Computed values

Compound, Symmetry, System, Functional, Remark, Result, experiment
tetragonal Co₅Rh₁₆Ge₇, P4/mmm, -, r2SCAN, -, mean atomic volume 14 Å³ per atom, -
monoclinic Ca₃MgCdO₅, Cm, -, "HSE06 with spin-orbit coupling where it matters, over all directions", -, CBM effective mass 0.39 m_0, -
monoclinic HfV₂O₇, P2₁, -, r2SCAN, -, mean atomic volume 15 Å³ per atom, HfV2O7 (Pa-3): volume = 16.77 Å³/atom (diffraction)
orthorhombic BaGe₄O₉, Pnc2, -, HSE06, -, calculated smallest direct gap 5.13 eV; calculated fundamental gap including spin–orbit effects 5.12 eV, -
Ta2W2O11, C2/m, -, r²SCAN+rVV10, -, calculated bandgap 1.7 eV, -
orthorhombic Pd₈Au₇In₃, Cmmm, (100) facet, r2SCAN, "on (100), next to Au", r2SCAN activation energy for H₂ dissociation from the gas phase 0.67 eV; dissociative chemisorption energy of H₂ with fragments on neighbouring sites at the r²SCAN level 0.15 eV; transition-state energy E_TS for dissociative adsorption of H₂ (r²SCAN) 0.67 eV, -
monoclinic ZrTa₃N₆, P2₁/m, (301̄) facet, r2SCAN, -, surface formation energy 1.1 J/m², -
rhombohedral Sb₇Te, R3m, -, r²SCAN+D4, -, mean atomic volume 31 Å³ per atom, -
tetragonal HgZnSnGeP₄, I4̄, -, r²SCAN+rVV10, -, bulk modulus K 78 GPa, -
cubic RaBa₃O₄, Pm3̄m, -, HSE06, -, calculated smallest direct gap 3.12 eV; calculated fundamental gap including spin–orbit effects 2.86 eV, -
triclinic ZnMnN₂, P1, -, r2SCAN, -, shear modulus 52 GPa; elastic modulus 140 GPa, -
Mg8Be8PbSn15P32, P1, -, r²SCANh, -, calculated bandgap 0.9 eV, -